barium lead oxide (BaPbO2) [R-3m, no. 166] / AM05 / average volume per atom: 24.6 Å³ per atom
vanadium oxide (V2O5) [R-3m, no. 166] / DFT (PBE) / average volume per atom: 17.9 Å³ per atom [measured: V2O5 (Pmmn): volume 12.65 Å³/atom (diffraction)]